Computed values

With DFT-r2SCAN, we obtain for SiGe3O8 (space group C2) a calculated E$_{gap}$ of 4.2 eV.
With DFT-HSE06, we obtain for a sheet of 3R-MoS$_{2}$ (space group No. 160) (thickness 1 layer) (remark: doubtful: the step to a band edge, which was taken from another method's bands, may not hold here) a calculated E$_{gap}$ of 2.4 eV.
With LDA (VWN), we obtain for NiCu$_{4}$ (space group No. 12) a calculated E$_{gap}$ of 0.0 eV. As measured, Cu0.8Ni0.2 (alloy) has a band gap of 0 eV (metallic, no gap).
With BLYP, we obtain for VCr (space group No. 221) a calculated E$_{gap}$ of 0.0 eV.
Calculations on ordered Al$_{0.5}$Ga$_{0.5}$As (space group No. 8) with HSE06@PBE yield a calculated E$_{gap}$ of 1.9 eV.
With DFT-PBEsol, we obtain for the YSc$_{3}$InN$_{5}$(1 1 0) surface (space group No. 107) (6.9 Å thick film) a calculated E$_{gap}$ of 0.9 eV.
Calculations on the ThSiO$_{4}$(1 1 0) surface (space group No. 141) (10.1 Å thick film) with DFT-r2SCAN yield a calculated E$_{gap}$ of 4.7 eV.
Calculations on ordered Cd$_{0.25}$Zn$_{0.75}$O (space group No. 156) with HSE06@PBE yield a calculated E$_{gap}$ of 1.7 eV. As measured, Cd0.25Zn0.75O (alloy, P63mc) has a band gap of 2.46 eV (film, near-band-edge luminescence).